crystal; space group; case; functional; remark; result; observed
Ir1 K1 O2; P-3m1, trigonal; -; DFT-PBEsol; -; "direction-averaged hole mass m_h (harmonic mean) 1.697 m0; Voigt–Reuss–Hill shear modulus 50.81 GPa; Young's modulus E in the Hill approximation 133.5 GPa; elastic tensor component C11 251.0 GPa; elastic tensor component C12 94.39 GPa"; -
Rb1 S2 Yb1; P63/mmc, hexagonal; -; hybrid DFT (HSE06); "doubtful: two programs disagree under PBEsol; 4f levels left out"; calculated energy band gap 3.36 eV; -
Ge2 Te3; P-31m, trigonal; [0001] axis strained uniaxially by +0.5%; rev-vdW-DF2; -; mean atomic volume 29.5 Å^3/atom; -
brannerite-type ZnV2O6; C2/m; -1% uniaxial strain along [001]; SevenNet-0+D3(BJ) (machine-learned potential); -; mean atomic volume 11.2 Å^3/atom; unstrained ZnV2O6 (C2): volume 11.07 Å³/atom (diffraction)